Calculated properties

In(OH)3 (space group R-3) was studied in PBE, where its calculated direct band gap equals 2.86 eV. Measurements on In(OH)3 (cubic, Im-3) find a band gap of 4.99 eV (powder, UV-vis diffuse reflectance).
NaCl-type LiBr was studied in vdW-DF-cx, where its cell volume per atom equals 20.2 Å³/atom. As measured, LiBr (Fm-3m) has a volume of 20.81 Å³/atom (diffraction).
Within rev-vdW-DF2, B4 ZnO is found to have a rigidity modulus μ of the isotropic aggregate of 40.7 GPa, an isotropic Young's modulus of 111 GPa, a ν (polycrystalline) of 0.364, an elastic tensor component C11 of 194 GPa, an elastic tensor component C12 of 115 GPa and an elastic tensor component C13 of 99.4 GPa. In the lab, it shows a shear modulus of 44.3 GPa, a Young's modulus of 122 GPa (single crystal), a Poisson's ratio of 0.357 (zincite), a C11 of 209 GPa (bulk), a C12 of 121.1 GPa (zincite, single crystal, 298 K) and a C13 of 105.1 GPa (single crystal).
cubic BAs (space group F-43m) was studied in r²SCAN+D3 (remark: without LO-TO splitting), where its highest phonon wavenumber at q = 0 (without LO–TO splitting) equals 707 cm⁻¹. Experiment gives it a highest zone-centre phonon of 698 cm⁻¹ (zinc blende, single crystal, 294 K, Raman spectroscopy).
hexagonal TaSi2 was studied in r2SCAN, where its enthalpy of formation equals -0.45 eV atom⁻¹. Experimentally, TaSi2 (P6422) has a formation enthalpy of -28.5 kcal/mol (hexagonal, 298 K).
LiIn (space group Fd-3m) was studied in AM05, where its elastic tensor component C33 equals 41.3 GPa, its elastic tensor component C44 equals 31.3 GPa and its elastic tensor component C66 equals 31.3 GPa. In the lab, it shows a C44 of 26.66 GPa (single crystal, 293 K, ultrasonic).
Within HSE06, KOH (space group P21/c) is found to have a unit cell dimension a of 5.888 Å, a b of 3.960 Å, a c lattice constant of 7.980 Å and a crystallographic angle β of 113.91 degrees. Measurements on it find a = 5.947 Å (77 K, neutron powder diffraction, on the paper's own axes).
Within LDA, cubic SiAs2 is found to have a cell volume per atom of 17.9 Å³/atom. Experiment gives it a volume of 18.21 Å³/atom (diffraction).
Within B3LYP, Sr2Bi2O5 (space group Pnma) is found to have a unit cell dimension a of 15.156 Å, a b of 6.206 Å and a c lattice constant of 7.757 Å. As measured, it has a = 14.293, b = 6.172, c = 7.651 Å (XRD, on the paper's own axes).
Within PBE, Ni3TeO6 (space group R3) is found to have a Ni spin moment of 1.49 Bohr magnetons. Experiment gives Ni3TeO6 (R3) an ordered moment of 2.03 μB (for Ni, neutron powder diffraction).
Within r2SCAN, B1 NaF is found to have a calculated direct band gap of 7.39 eV. Measurements on it find a band gap of 11.5 eV (approximate value).
Within PBEsol, trirutile-type NiTa2O6 is found to have a Ni spin moment of 1.51 Bohr magnetons. In experiments on NiTa2O6 (P42/mnm), the ordered moment is 1.6 μB (for Ni, 1.5 K, neutron powder diffraction).
tetragonal scheelite BiVO4 (space group I41/a) (on the r2SCAN structure) was studied in r²SCAN with independent particles and HSE06's gap, where its electronic part of the relative permittivity (εel) equals 6.11.
yellow-phase CsSnI3 (space group Pnma) (on the r2SCAN+rVV10 structure) was studied in GLLB-SC, where its calculated band-gap energy equals 3.30 eV.
Within B3LYP, perovskite PrScO3 is found to have a cell volume per atom of 13.4 Å³/atom. As measured, it has a volume of 13.01 Å³/atom (298 K, diffraction).
perovskite BaZrS3 (space group Pnma) was studied in PBE+D3, where its enthalpy of formation equals -1.94 eV atom⁻¹.
Within vdW-DF-cx, orthorhombic PdS2 is found to have a cell volume per atom of 18.5 Å³/atom. Experimentally, it has a volume of 18.99 Å³/atom (diffraction).
aragonite CaCO3 (space group Pnma) was studied in revPBE+D3 (remark: of the electrons alone, at long wavelengths), where its index of refraction equals 1.69 and its n_max − n_min equals 0.177. Experimentally, CaCO3 (Pnma) has a refractive index of 1.633 (aragonite, single crystal, at 589 nm, mean of principal indices) and a size of the birefringence of 0.155 (aragonite, at 589 nm, gamma minus alpha).
K2Cd(CN)4 (space group Fd-3m) was studied in BEEF-vdW, where its compression modulus equals 16 GPa.
RbTiO(AsO4) (space group Pna21) was studied in HSE06+D3, where its cell volume per atom equals 14.5 Å³/atom. Measurements on it find a volume of 14.90 Å³/atom (295 K, diffraction).
hcp Er was studied in optB88-vdW (remark: 4f moments left out), where its Er spin moment equals 0.00 Bohr magnetons. When it is measured, the ordered moment is 9 μB (hcp, for Er, neutron diffraction).
Within MS2, CeRhAs (space group Pnma) is found to have a compression modulus of 122 GPa. Measurements on it find a bulk modulus of 70 GPa (250 K, synchrotron powder XRD in a diamond anvil cell to 2.5 GPa).
Within rev-vdW-DF2, alpha-Sr3(PO4)2 (space group R-3m) is found to have a compression modulus of 94 GPa. Measurements on Sr3(PO4)2 (R-3m) find a bulk modulus of 89.5 GPa (powder, room-temperature synchrotron XRD in multianvil press to 20 GPa).
Within HSE06, alpha-BiTaO4 is found to have an enthalpy of formation of -2.26 eV atom⁻¹.